DFT results

DFT-PBEsol predicts that MoAg (space group Cmmm) (+0.8% biaxial strain in the (001) plane) has a unit cell dimension a of 3.750 Å, a unit-cell parameter b of 3.774 Å, a c of 4.466 Å, a volumetric mass density of 10.71 g/cm³, a ⟨d<sub>NN</sub>⟩ of 2.660 Å and a shortest Ag–X distance (X in the first shell) of 2.660 Å.
HSEsol gives zincite (zinc(II) oxide) (-1.2% uniaxial strain along [0001]) a calculated smallest direct gap of 2.337 eV. When unstrained ZnO (P63mc) is measured, the band gap is 3.3 eV (298 K).
PBE+U gives EuSr<sub>2</sub>WO<sub>6</sub> (space group P2<sub>1</sub>/c) a V/N of 15.3 Å³/atom.
DFT-PBE gives Ti2ScAlO6 (space group P4/mmm) a volumetric mass density of 3.997 g/cm³, a ⟨d<sub>NN</sub>⟩ of 2.008 Å, a unit cell dimension a of 5.339 Å, a c of 3.843 Å and a ⟨d⟩ from the Ti site to its 12 NNs of 2.686 Å.
DFT-r2SCAN predicts that ordered Ta<sub>0.5</sub>Nb<sub>0.5</sub>N (space group P-6m2) (-1.2% biaxial strain in the (0001) plane) has a calculated energy gap of 0.00 eV.
GFN1-xTB (tight binding) predicts that Al<sub>6</sub>P<sub>5</sub>As (space group P3m1) (remark: without LO-TO splitting) has an ω<sub>max</sub>(Γ) of 431 cm⁻¹.
DFT-r2SCAN gives SnSi2Ge3 (space group Cc) (+1.5% biaxial strain in the (001) plane, other dimensions held) a ⟨d<sub>NN</sub>⟩ of 2.456 Å, a shortest Sn–X distance (X in the first shell) of 2.614 Å and a distance from tin to the furthest atom in its first coordination sphere of 2.661 Å.
DFT-r2SCAN gives LaAl6 (space group Pm-3m) (remark: doubtful: the cell is unstable against strain in DFT) an elastic constant C<sub>11</sub> of 97.69 GPa, an elastic constant C<sub>12</sub> of 13.14 GPa and an elastic constant C<sub>44</sub> of -20.42 GPa.
PET-OMat-S (machine-learned potential) predicts that MoPt (space group P-6m2) (-2% biaxial strain in the (0001) plane) has a V/N of 15.1 Å³/atom.
AM05 gives hcp Cu (space group P63/mmc) (at 4.5 GPa) a density of electronic states g(E) within roughly 0.2 eV on either side of the Fermi level of 0.317 states/eV per atom and an average v<sub>F</sub> of 9.665 10⁵ m/s.
DFT (LDA) predicts that ScV2CoH6 (space group Amm2) has a formation energy of -0.35 eV atom⁻¹.
PBE+D3(BJ) gives TaWSe4 (space group P-6m2) a volumetric mass density of 9.206 g/cm³, a ⟨d<sub>NN</sub>⟩ of 2.563 Å, a unit cell dimension a of 3.361 Å, a c of 12.55 Å and a ⟨d⟩ from the W site to its 6 NNs of 2.547 Å. As measured, W0.50Ta0.50Se2 (alloy, CdCl2 type, R-3m) has a density of 8.999 g/cm³ (powder, X-ray density).
DFT-r2SCAN gives Si<sub>7</sub>C<sub>3</sub>Ge<sub>4</sub> (space group R3m) (-3% biaxial strain in the (0001) plane) a density of electronic states g(E) within roughly 0.4 eV on either side of the Fermi level of 0.170 states/eV per atom.
PET-MAD-S 1.6+D3(BJ) (machine-learned potential) gives ordered Hf<sub>0.75</sub>Zr<sub>0.25</sub>O<sub>2</sub> (space group P-42m) a V/N of 11.1 Å³/atom.
Stillinger-Weber (force field) predicts that an ultrathin sheet of molybdenum(IV) sulfide (MoS<sub>2</sub>) has an in-plane ⟨Y<sub>2D</sub>⟩ of 97.67 N/m.
DFT-PBE predicts that an ultrathin sheet of ordered Hf<sub>0.5</sub>Zr<sub>0.5</sub>Se<sub>2</sub> (+1.6% biaxial strain in its plane) has an electron affinity (EA) of 5.03 eV.
PET-MAD-S 1.6 (machine-learned potential) gives Cs2Pb2Br3I3 (space group Pmm2) a formation energy of -1.45 eV atom⁻¹.
WC gives Sr2ScNbO6 (space group Amm2) (+3% biaxial strain in the (010) plane) a m<sub>e</sub>* of 1.79 m₀.
PBE+D3(BJ) predicts that SnSb<sub>2</sub>O<sub>6</sub> (space group R3) has a m<sub>e</sub>* of 1.30 m₀.
rev-vdW-DF2 gives TiReS<sub>4</sub> (space group P-6m2) (at 2 GPa) a density of electronic states g(E) within roughly 0.2 eV on either side of the Fermi level of 0.761 states/eV per atom.
MACE-MPA-0 (machine-learned potential) predicts that GaAlBN<sub>3</sub> (space group C222<sub>1</sub>) has a V/N of 9.1 Å³/atom.
PET-MAD-S 1.6 (machine-learned potential) predicts that Zr<sub>3</sub>PtS<sub>8</sub> (space group R-3m) has a formation energy of -1.41 eV atom⁻¹.
SCAN predicts that ordered In<sub>0.75</sub>Al<sub>0.25</sub>P<sub>0.5</sub>Sb<sub>0.5</sub> (space group R3m) (remark: doubtful: it includes the strain energy of another functional's geometry) has a formation energy of -0.21 eV atom⁻¹.
DFT-PBE predicts that ordered Sn<sub>0.2</sub>Si<sub>0.8</sub>C (space group R3m) has a unit cell dimension a of 3.192 Å, a c of 39.44 Å, a volumetric mass density of 4.166 g/cm³, a ⟨d<sub>NN</sub>⟩ of 1.911 Å, a shortest Si–X distance (X in the first shell) of 1.857 Å and a distance from silicon to the furthest atom in its first coordination sphere of 1.944 Å.
WC predicts that Pt<sub>2</sub>Sn<sub>3</sub> (space group P6<sub>3</sub>/mmc) (remark: doubtful: it includes the strain energy of another functional's geometry) has a formation energy of -0.52 eV atom⁻¹.
MACE-MPA-0 (machine-learned potential) gives Cd2ZnTe3 (space group P3m1) (P3m1 order with 33% unlike pairs) a formation energy of -0.48 eV atom⁻¹.
PET-OMat-S (machine-learned potential) gives MoNbN2 (space group P-6m2) (+1.6% uniaxial strain along [0001], other dimensions held) a strain energy E<sub>s</sub> of 4.231 meV per atom and a uniaxial tensile stress (negative in compression) of 7.921 GPa.
rev-vdW-DF2 gives monoclinic TaNb2ReS8 (space group P2/m, no. 10) a formation energy of -0.98 eV atom⁻¹.
DFT-PBEsol gives wurtzite GaAs (space group P63mc) a Debye temperature from elastic wave velocities of 331.4 K. When GaAs (F-43m) is measured, the Debye temperature is 345 K (calorimetric, low-temperature T^3 limit of the heat capacity).
DFT-r2SCAN gives Na<sub>4</sub>AuCoO<sub>5</sub> (space group Cmcm) a highest spin moment of any atom of 2.920 μB.
WC predicts that WFeZn2 (space group P4/mmm) has a total magnetic moment per atom of 0.65 μ_B/atom.
HSE06@PBE predicts that Al2O3 (space group R-3) has a calculated energy gap of 7.70 eV. As measured, Al2O3 (phase not stated) has a band gap of 8.8 eV.